Simulation summary

- CdSnO2 [Pm, no. 6]: PBE+D3(BJ) mean atomic volume 17 Å^3/atom
- SiSn [R-3m, no. 166]: MACE-MPA-0 (machine-learned potential) mean atomic volume 27 Å^3/atom
- Sr2BN2Br [R-3m]: GGA-PBEsol mean atomic volume 21 Å^3/atom
- TaNb3P4 [C2, no. 5], under uniaxial strain of -1.5% in the [100] direction: rev-vdW-DF2 mean atomic volume 16 Å^3/atom
- In4Ga4SSe7 [Pm, no. 6], under uniaxial strain of +1.2% in the [010] direction: PBE+D3(BJ) mean atomic volume 27 Å^3/atom
- LaTiO3 (lanthanum titanium trioxide) [P3m1, no. 156]: SevenNet-l3i5 (machine-learned potential) (remark: doubtful: it relaxed to a cell whose proportions differ from the given one's by over 8%) mean atomic volume 14 Å^3/atom; vs expt.: LaTiO3 (Pm-3m): volume 12.05 Å³/atom (diffraction)
- Pt2PAsSe6 [Cm, no. 8]: rev-vdW-DF2 mean atomic volume 23 Å^3/atom
- CdTe (cadmium telluride), +1% equibiaxial strain in (111): bond-order (force field) mean atomic volume 35 Å^3/atom; vs expt.: unstrained CdTe (F-43m): volume 34.01 Å³/atom (diffraction)
- BaMoO2S [P4/mmm, no. 123]: MACE-MPA-0 (machine-learned potential) mean atomic volume 18 Å^3/atom
- MnFe [P4/mmm]: r2SCAN+rVV10 (remark: doubtful) mean atomic volume 10 Å^3/atom
- Sr3CaMn2O8 [P4mm]: PBE+U mean atomic volume 13 Å^3/atom
- W3GaN [Pm-3m, no. 221]: GGA-PBE mean atomic volume 14 Å^3/atom